Crystal, Symmetry, System, Functional, Atomic volume [Å³ per atom], lab value
Al6In2Mn, No. 190, -, BEEF-vdW, 18, -
C7H9N, No. 43, -, r2SCAN+rVV10, 9, "volume = 9.48 Å³/atom (120 K, diffraction)"
ordered In0.1Ga0.1Al0.8As0.4P0.6, No. 6, -0.75% (001) biaxial strain, PBEsol, 22, -
ordered Ba0.5Sr0.5Tl2O2, No. 10, -, rVV10, 22, -
BaNb2O9Sb2, No. 139, -, r2SCAN+D3(BJ), 13, -
PtNi, R-3m, spins alternating (0001) planes, PBEsol, 13, -
BCTi4, No. 74, at 16 GPa, SevenNet-l3i5 (machine-learned potential), 12, -
CuPd2In2, P-3m1, -, r2SCAN, 18, -
ordered In0.5Ga0.5P0.5Sb0.5, No. 17, -, r2SCAN, 27, -
Co4MnSi2Ti, No. 129, -, SevenNet-0 (machine-learned potential), 11, -
Cu2GaAlS4, Fmm2, -, MACE-MPA-0 (machine-learned potential), 19, -
copper molybdate (CuMoO4), No. 63, uniaxially strained by +1.6% along [100], HSE06, 13, unstrained CuMoO4 (P-1): volume = 12.68 Å³/atom (diffraction)
krypton (Kr), No. 194, at 8 GPa, r2SCAN+rVV10, 28, -
NiIr5, Cmmm, -1% biaxial strain in the (001) plane, r2SCAN, 14, -
NbTa8V5, No. 6, uniaxially strained by -2% along [100], r2SCAN, 16, -
AuFe2Nb3, No. 123, -, PBEsol, 15, -